Calculated properties

compound; space group; system; method; remark; result; expt.
PrPd3Zn2; P6/mmm; (11-20) surface; r²SCAN; -; work function Φ 3.81 eV; -
Ti3CoN(130) surface; Cmcm; -; r²SCAN; -; work function Φ 4.01 eV; -
Tc3Fe13(110) surface; Amm2; -; r²SCAN; -; γ_surf 2.71 J/m^2; -
K3VSe4; I-42m; -; r²SCAN; -; "m*_DOS,e 3.44 mₑ; m*_DOS,h 22.30 mₑ; minimum CB to CB+1 separation ΔE_min around the CBM 0.01 eV; lightest principal electron mass 2.32 mₑ; electron effective mass in the heaviest direction 6.50 mₑ; absolute CBM offset between spin channels 0.00 eV"; -
orthorhombic BaGe2; -; -; HSE06; -; "theoretical min. direct gap 1.09 eV; theoretical band-gap energy (incl. SOC) 0.98 eV; ρ 5.12 g/cm³; energy relative to the most stable decomposition products -53 meV/atom"; band gap = 1.0 eV (orthorhombic), density = 5.14 g/cm³ (orthorhombic BaSi2 type)
Nb2Sn(110) surface; I4/mmm; -; RPBE; -; E_ad of H using RPBE -0.69 eV; -
CsAsTeO6; P312; -; HSE06; -; "theoretical min. direct gap 5.20 eV; theoretical band-gap energy (incl. SOC) 4.89 eV; ρ 4.76 g/cm³; energy relative to the most stable decomposition products -48 meV/atom"; -
SrAcTl2; Fm-3m; -; r²SCAN; -; net magnetic moment μ 0.00 μ_B/atom; -
CaMnO3; Pnma; -; r²SCAN; -; "elongation ratio of the Wulff shape 1; area-averaged γ of the equilibrium crystal shape (ECS) 1.36 J/m^2; E_form (5 nm NP) -2.509 eV per atom"; -
Sr5Sn2P6; Pbam; -; HSE06; -; volume per atom 27.0 Å³/atom; -
half-Heusler DyPdBi; -; -; r²SCAN; "4f levels left out; without spin-orbit coupling"; theoretical band gap 0.09 eV; -
Ba3GeO5; I4/mcm; temperature: 300; PET-OMAD, anharmonic (SCPH), on a structure that the potential relaxed and DFT didn't; -; "static ω_min in the supercell (SCPH, ML potential, T = 300 K) -45 cm^-1; static frequency of the softest cell-doubling mode at 300 K (SCPH, machine-learned potential) -45 cm^-1; SCPH anharmonicity parameter σ at T = 300 K with quantum nuclear motion, using a machine-learning interatomic potential 0.26; SCPH stabilisation temperature with a machine-learned force field 1240 K; anharmonicity measure σ^A at 300 K without zero-point motion (SCPH, machine-learned potential) 0.26"; -
Ag8HgZn15B8O32; I-4; -; r²SCANh; -; formation energy -1.61 eV per atom; -
Ti4Hg2N(100) surface; Fd-3m; -; PBEsol; -; γ_surf 1.45 J/m^2; -
Gd2NiRh; Pmc21; -; r²SCAN; -; formation energy -0.54 eV per atom; -
Nb2NiSi2; C2/m; -; r²SCAN; -; net magnetic moment μ 0.00 μ_B/atom; -
ThSi2-type YSi2; I41/amd; -; r²SCAN+rVV10; -; net magnetic moment μ 0.00 μ_B/atom; -
OsCu48Sn15; Fmm2; -; r²SCAN; -; volume per atom 13.9 Å³/atom; -
Nb2Sb4O15; P2_1; -; r²SCAN; -; "ρ 4.90 g/cm³; energy relative to the most stable decomposition products 136 meV/atom; cohesion energy 4.92 eV per atom"; -
TaWB; Fmmm; (311) surface; r²SCAN; -; work function Φ 4.56 eV; -
NiNb4Se8; P6_3/mmc; -; r²SCAN; -; volume per atom 20.4 Å³/atom; -
Er3Zn7Ga4; C2/m; -; r²SCAN; -; "G-modulus 57 GPa; elastic modulus 142 GPa"; -
AlSiSe3; P-31m; -; r²SCAN+rVV10; -; B_0 37 GPa; -
Nb3Si; I-4; -; r²SCAN; -; theoretical band gap 0.00 eV; Nb3Si (Pm-3n): band gap = 0 eV (a metal, no gap)
Hf4GaAlC2; P-6m2; -; LDA; -; net magnetic moment μ 0.00 μ_B/atom; -
Mg3Zn12SnSe16; Cm; spin polarisation off; r²SCANh; -; ρ 4.85 g/cm³; -
RuIn7Ga8Sb16; I-42m; -; r²SCAN+rVV10; -; "G-modulus 23 GPa; elastic modulus 60 GPa"; -
NaV3O8(10-1) surface; P2_1/m; -; r²SCAN; -; ionisation energy 6.21 eV; -
SrBe2As2(103) surface; I4/mmm; -; r²SCAN+rVV10; -; ionisation energy 4.06 eV; -
Al2SbP; I-42d; -; r²SCAN+rVV10; -; "m*_DOS,e 0.58 mₑ; m*_DOS,h 0.80 mₑ; minimum CB to CB+1 separation ΔE_min around the CBM 0.00 eV; lightest principal electron mass 0.30 mₑ; electron effective mass in the heaviest direction 0.60 mₑ; absolute CBM offset between spin channels 0.00 eV"; -
Ir4Zn3Si; I4/mmm; -; r²SCAN; -; "ρ 15.51 g/cm³; energy relative to the most stable decomposition products 3 meV/atom; total DOS at the Fermi energy 0.23 per eV per atom"; -
Ti15IrS32; R3m; -; r²SCAN; -; volume per atom 19.5 Å³/atom; -